[LDA] Ba3Sr3Ca8 (space group P-1), neutral Sr antisite on the Ca site (SrCa) (next to 4 Ba, 6 Ca and 2 Sr), 28-site supercell: density of states N(E) averaged over approximately EF ± 0.4 eV = 1.402 states/eV per atom
[r2SCAN+rVV10] tetragonal Fe2B (space group I4/mcm): density of states N(E) averaged over approximately EF ± 0.4 eV = 0.481 states/eV per atom, spin polarization near the Fermi level = -37.26 %, max. atomic spin moment ms = 2.360 μ_B [experimental value: ordered moment = 1.9 μB (tetragonal CuAl2-type, for Fe)]
[TM] Hf3Se4Te2 (space group P3m1), neutral Se vacancy (site 3 of 4), 36-atom cell: density of states N(E) averaged over approximately EF ± 0.4 eV = 0.310 states/eV per atom
[TM] BaSrAg2Zn2 (space group P-3m1), neutral Sr vacancy, 24-atom cell: density of states N(E) averaged over approximately EF ± 0.4 eV = 0.661 states/eV per atom
[r2SCAN+rVV10] Ti4MoRu3 (space group P4/mmm): density of states N(E) averaged over approximately EF ± 0.4 eV = 0.540 states/eV per atom
[PBEsol+D3(BJ)] ordered Sr0.5Ca0.5Cu2Al3 (space group P6/mmm) (remark: doubtful): density of states N(E) averaged over approximately EF ± 0.4 eV = 0.321 states/eV per atom
[HISS] Ca5InSi2 (space group Fmmm): density of states N(E) averaged over approximately EF ± 0.4 eV = 0.447 states/eV per atom
[HSE06] Nb3S4 (space group P6_3/m), Ni on the Nb site (NiNb), sublattice concentration 1/12: density of states N(E) averaged over approximately EF ± 0.4 eV = 0.289 states/eV per atom
[OFR2] CrRh3 (space group Pm-3m), Pt substituting for Rh, 8.33% Pt: density of states N(E) averaged over approximately EF ± 0.4 eV = 1.048 states/eV per atom, spin polarization near the Fermi level = 28.18 %, total spin magnetic moment of the cell = 6.174 μ_B, max. atomic spin moment ms = 2.297 μ_B
[TM] Au6InBi5 (space group R32): density of states N(E) averaged over approximately EF ± 0.4 eV = 0.411 states/eV per atom
[vdW-DF-C09] TiAl2 (space group C2/m): density of states N(E) averaged over approximately EF ± 0.4 eV = 0.480 states/eV per atom
[BEEF-vdW] HfZr7C4N (space group R3m) (remark: doubtful: the average over energy may be far from the value at the Fermi level itself, and can even change the other way): density of states N(E) averaged over approximately EF ± 0.4 eV = 0.393 states/eV per atom
[optB88-vdW] 1T-TaS2 (space group P-3m1): density of states N(E) averaged over approximately EF ± 0.4 eV = 0.473 states/eV per atom
[GGA-PBEsol] Cu2In (space group Fd-3m), Cd on the In site (CdIn), sublattice concentration 1/8 (remark: doubtful): density of states N(E) averaged over approximately EF ± 0.4 eV = 0.331 states/eV per atom
[r²SCAN] Ba5Al6 (space group P-6m2): density of states N(E) averaged over approximately EF ± 0.4 eV = 0.639 states/eV per atom
[HSE06] ordered Hf0.5Ti1.5C (space group P6_3/mmc), neutral interstitial H atom (H_i), 48-site supercell: density of states N(E) averaged over approximately EF ± 0.4 eV = 0.420 states/eV per atom